Within Boltzmann equation in r2SCAN, Sr5V3O13 (space group P-3) (temperature: 300) is found to have a mean phonon Γ/ω (r2SCAN, 300 K) of 8.4 %.
Within HSEsol, HfP2O7 (space group P21/c) is found to have a calculated min. direct gap of 7.33 eV, a calculated band gap in the presence of spin-orbit coupling of 7.27 eV, a density of 4.13 g cm⁻³ and an energy relative to competing phases of 22 meV per atom. In experiments on HfP2O7 (Pa-3), the density is 4.278 g/cm³ (X-ray).
Within Boltzmann equation in the hybrid HSE06, Rb2Si2O5 (space group P-43m) (temperature: 300) is found to have an average lattice thermal conductivity at 300 K (HSE06) of 1.12 W/mK, a smallest eigenvalue of κ_lat (HSE06, phonon BTE, T = 300 K) of 1.12 W/mK, a κph anisotropy ratio (max/min, 300 K, HSE06-BTE) of 1.00, a mean ratio of phonon linewidth to phonon frequency at 300 K from the Boltzmann equation with HSE06 force constants of 2.73 % and a coherence (tunnelling) conductivity normalised to total κL at 300 K (HSE06 + BTE) of 14.81 %.
Within AMSET without the carriers' screening of phonons (r2SCAN's bands fitted to HSE06's, with spin-orbit coupling), Se8S (space group C2) (temperature: 600, bands: hse06, carriers: holes, doping: 19) is found to have a 1/τ_POP (holes, pure crystal, 600 K) of 38.2 per ps and an AMSET thermopower at 600 K for 10¹⁹ cm⁻³ hole doping of 479 uV/K.
Sc2Ni2SnTe (space group P-4m2) (temperature: 300) was studied in Boltzmann equation in the hybrid HSE06, where its average lattice thermal conductivity at 300 K (HSE06) equals 10.9 W/mK, its smallest eigenvalue of κ_lat (HSE06, phonon BTE, T = 300 K) equals 10.76 W/mK, its κph anisotropy ratio (max/min, 300 K, HSE06-BTE) equals 1.02, its mean ratio of phonon linewidth to phonon frequency at 300 K from the Boltzmann equation with HSE06 force constants equals 0.54 % and its coherence (tunnelling) conductivity normalised to total κL at 300 K (HSE06 + BTE) equals 0.93 %.
Ni5O4(SO4) (space group R-3m) was studied in r2SCAN+U, where its shear modulus equals 71.7 GPa and its E-modulus equals 185 GPa.
InV3O8 (space group P1) was studied in Boltzmann equation in the hybrid HSE06, where its coherence (tunnelling) conductivity normalised to total κL at 300 K (HSE06 + BTE) equals 12.08 % and its mean ratio of phonon linewidth to phonon frequency at 300 K from the Boltzmann equation with HSE06 force constants equals 2.82 %.
Within r2SCAN, PrCu2Ga3 (space group P6/mmm) is found to have a shear modulus of 54 GPa and an E-modulus of 136 GPa.
Within r2SCAN, V6ReFe3 (space group R-3m) is found to have a density of 8.56 g cm⁻³, an energy relative to competing phases of 47 meV per atom, a cohesive energy per atom of 5.10 eV/atom and an electronic DOS g(EF) of 0.67 per eV per atom.
Within HSE06, ZnGeAs2 (space group P-4m2) is found to have a calculated Eg of 0.19 eV. When ZnGeAs2 (I-42d) is measured, the band gap is 1.15 eV.
Within r2SCAN, ScOsGe (space group P-62m) is found to have a density of 10.61 g cm⁻³, an energy relative to competing phases of -60 meV per atom, a cohesive energy per atom of 6.04 eV/atom and an electronic DOS g(EF) of 0.25 per eV per atom.
Within HSE06, Ba2InUS6 (space group P21/c) is found to have a calculated Eg of 2.20 eV.
Within HSEsol, WAlAs (space group Fdd2) is found to have a net magnetic moment μ of 0.00 μB/atom.
The (0001) face of IrBe (space group P-6m2) was studied in r2SCAN, where its surface energy equals 2.63 J/m2.
The (21-31) surface of CoBeB (space group P-62m) was studied in r2SCAN, where its surface energy equals 2.31 J/m2.
Within r2SCAN, HoYRu2B4 (space group Pmc21) is found to have a volume of 12.3 Å3/atom.
Within r2SCAN+U, FeVO4 (space group P-1) is found to have a density of 4.73 g cm⁻³ and an energy relative to competing phases of 31 meV per atom. As measured, FeVO4 (phase not stated) has a density of 3.65 g/cm³ (crystalline phase).
Within r2SCAN, the (01-12) face of Nb3C2N (space group P-3m1) is found to have a work function Φ of 3.53 eV.
Ti3Ru3P2S (space group P-6) was studied in r2SCAN+rVV10, where its net magnetic moment μ equals 0.00 μB/atom.
NaBaMgGaSe4 (space group I-4) was studied in PBEsol, where its density equals 4.45 g cm⁻³ and its energy relative to competing phases equals 30 meV per atom.
InMo3Se6 (space group P-62m) was studied in r2SCAN, where its density equals 5.94 g cm⁻³, its energy relative to competing phases equals 127 meV per atom, its cohesive energy per atom equals 4.02 eV/atom and its electronic DOS g(EF) equals 0.54 per eV per atom.
Within r2SCAN+rVV10, Ag2CdSiTe3S (space group Cm) is found to have a net magnetic moment μ of 0.00 μB/atom.
Within r2SCAN, LiBe2BO4 (space group I-4) (temperature: 300) is found to have a r2SCAN-BTE phonon thermal conductivity at 300 K, maximised over all directions of 96.66 W/mK, a κL (avg., isotopically pure, 300 K, r2SCAN-BTE) of 96.80 W/mK, a τ_4ph⁻¹/τ_tot⁻¹ for heat-carrying modes (r2SCAN-BTE, T = 300 K) of 2.4 %, a cutoff MFP giving half of the total lattice thermal conductivity at 300 K by the BTE with the r2SCAN meta-GGA of 94.8 nm, a lattice thermal conductivity κa at 300 K from r2SCAN BTE calculations of 96.66 W/mK and a b-axis lattice thermal conductivity at 300 K from the Boltzmann transport equation with r2SCAN of 96.66 W/mK.
ordered AlSb0.8P0.2 (space group R3m) was studied in r2SCAN+rVV10, where its E_form equals -0.28 eV/atom.
Within r2SCAN+rVV10 (on a learned potential's structures, which DFT didn't relax again where its forces were small, with any size correction from that potential's own relaxations), Ba4PtTe (space group R-3m) (ion: Te, by: vacancy, directions: 1) is found to have an activation energy for tellurium migration by the vacancy mechanism along the most favourable path of 1.08 eV.
Ti2NbGaH (space group P4/mmm) was studied in r2SCAN, where its E_form equals -0.40 eV/atom.
Within r2SCAN+U, an upper bound, LiMnF3 (space group P3c1) is found to have a polar well depth of -15.1 meV per atom and a polarisation switching energy barrier Eb of 96.5 meV per atom.
Mg5RhPb (space group P4/mmm) was studied in r2SCAN, where its density equals 4.87 g cm⁻³, its energy relative to competing phases equals 21 meV per atom, its cohesive energy per atom equals 2.65 eV/atom and its electronic DOS g(EF) equals 0.31 per eV per atom.
Pt4ZnSi3 (space group Pm) was studied in r2SCAN, where its density equals 12.80 g cm⁻³, its energy relative to competing phases equals -28 meV per atom, its cohesive energy per atom equals 5.48 eV/atom and its electronic DOS g(EF) equals 0.21 per eV per atom.
NiTe (space group R3m) was studied in r2SCAN, where its volume equals 19.4 Å3/atom. When NiTe (P63/mmc) is measured, the volume is 18.45 Å³/atom (diffraction).
Within r2SCAN, Mg13Se7S6 (space group R-3) is found to have a shear modulus of 51 GPa and an E-modulus of 123 GPa.
BaSrPbSi3O9 (space group P-1) was studied in r2SCAN, where its E_form equals -2.95 eV/atom.